Simulation summary

Within hybrid DFT (HSE06), GaAl3Sb4 (space group Pmn21) is found to have a calculated direct band gap of 1.39 eV and a calculated energy gap including spin-orbit interaction of 1.10 eV.
BiCsO2 (space group R-3, No. 148) was studied in hybrid DFT (HSE06), where its calculated direct band gap equals 3.35 eV.
ThSiO4 (space group I41/amd) was studied in hybrid DFT (HSE06), where its calculated direct band gap equals 7.00 eV and its calculated energy gap including spin-orbit interaction equals 6.92 eV.
TiBi2O5 (space group Cmc21, No. 36) was studied in hybrid DFT (HSE06), where its calculated direct band gap equals 3.88 eV and its calculated energy gap including spin-orbit interaction equals 3.60 eV.
Ir2Sc5O12 (space group C2/m, No. 12) was studied in PBE0, where its calculated direct band gap equals 1.49 eV and its mass density equals 6.22 g/cm³.
TaO5As (space group Pnma, No. 62) was studied in hybrid DFT (HSE06), where its calculated direct band gap equals 4.76 eV and its calculated energy gap including spin-orbit interaction equals 4.70 eV.
calcite-type indium borate was studied in r²SCANh, where its calculated direct band gap equals 5.06 eV, its mass density equals 5.54 g/cm³ and its decomposition energy (negative if stable) equals -96 meV atom⁻¹.
Within hybrid DFT (HSE06), Sr2Cu2CoO2S2 (space group I4/mmm) is found to have a calculated direct band gap of 2.63 eV.
MgSnP2 (space group Pna21) was studied in hybrid DFT (HSE06), where its calculated direct band gap equals 2.18 eV.
Sc2Ni6O9 (space group P-31m, No. 162) was studied in hybrid DFT (HSE06), where its calculated direct band gap equals 5.14 eV, its mass density equals 5.73 g/cm³ and its decomposition energy (negative if stable) equals 50 meV atom⁻¹.
ditellurium pentoxide (Te2O5) (space group P21, No. 4) was studied in hybrid DFT (HSE06), where its calculated direct band gap equals 3.37 eV.
Within hybrid DFT (HSE06), ZnMg2O3 (space group I4/mmm, No. 139) is found to have a calculated direct band gap of 5.20 eV.
BiGeTe3 (space group P-31m, No. 162) was studied in hybrid DFT (HSE06), where its calculated direct band gap equals 0.76 eV.
BaPdS (space group P213) (no spin) was studied in DFT (r2SCAN), where its calculated direct band gap equals 1.29 eV.
indium monosulfide (InS) (space group R3m, No. 160) was studied in hybrid DFT (HSE06), where its calculated direct band gap equals 1.65 eV. Experiment gives InS (β, orthorhombic) a smallest direct gap of 2.58 eV.
Sc6AgNaI12 (space group R-3, No. 148) was studied in hybrid DFT (HSE06), where its calculated direct band gap equals 0.91 eV.
In2Ba3O5Cl2 (space group I4/mmm, No. 139) was studied in hybrid DFT (HSE06), where its calculated direct band gap equals 3.97 eV and its calculated energy gap including spin-orbit interaction equals 3.01 eV.
Within hybrid DFT (HSE06), AgVMoTeO8 (space group P2/c) is found to have a calculated direct band gap of 3.14 eV.
Within hybrid DFT (HSE06), ZnMg3O4 (space group I-43m, No. 217) is found to have a calculated direct band gap of 5.59 eV, a mass density of 4.47 g/cm³ and a decomposition energy (negative if stable) of 31 meV atom⁻¹.
Mg8WO32S7 (space group Cm, No. 8) was studied in r²SCAN0, where its calculated direct band gap equals 3.19 eV, its mass density equals 3.42 g/cm³ and its decomposition energy (negative if stable) equals 187 meV atom⁻¹.
SnSr3SeS3 (space group R3m, No. 160) was studied in hybrid DFT (HSE06), where its calculated direct band gap equals 1.70 eV and its calculated energy gap including spin-orbit interaction equals 1.59 eV.
Within hybrid DFT (HSE06), strontium peroxide (SrO2) (space group Pa-3, No. 205) is found to have a calculated direct band gap of 5.18 eV.
Within hybrid DFT (HSE06), Pb2Ti3O8 (space group R-3m) is found to have a calculated direct band gap of 3.28 eV.
Within hybrid DFT (HSE06), lutetium orthovanadate (LuVO4) (space group Cmcm, No. 63) is found to have a calculated direct band gap of 4.86 eV. Measurements on LuVO4 (I41/amd) find a band gap of 3.8 eV (single crystal).
Within hybrid DFT (HSE06), Ta2SbO6F3 (space group C2, No. 5) is found to have a calculated direct band gap of 5.49 eV.
Within hybrid DFT (HSE06), CuLi2I3 (space group Cmc21, No. 36) is found to have a calculated direct band gap of 4.12 eV.
BeZnSi2P4 (space group Pc) was studied in hybrid DFT (HSE06), where its calculated direct band gap equals 2.18 eV, its mass density equals 2.96 g/cm³ and its decomposition energy (negative if stable) equals 18 meV atom⁻¹.
Within hybrid DFT (HSE06), Hf5Y2O13 (space group P1, No. 1) is found to have a calculated direct band gap of 6.14 eV and a calculated energy gap including spin-orbit interaction of 6.09 eV.
MgCa3S4 (space group R-3m, No. 166) was studied in hybrid DFT (HSE06), where its calculated direct band gap equals 4.31 eV.
Sb8Se9S3 (space group P-1) was studied in HSE06+D3, where its calculated direct band gap equals 1.49 eV, its calculated energy gap including spin-orbit interaction equals 1.34 eV, its mass density equals 5.89 g/cm³ and its decomposition energy (negative if stable) equals 4 meV atom⁻¹.
Y2Si2O7 (space group Fd-3m) was studied in DFT (r2SCAN), where its calculated direct band gap equals 5.65 eV.
Within hybrid DFT (HSE06), lithium thiogallate (LiGaS2) (space group P-4m2, No. 115) is found to have a calculated direct band gap of 3.43 eV. In experiments on LiGaS2 (orthorhombic Pna21), the band gap is 4.15 eV (single crystal, optical absorption).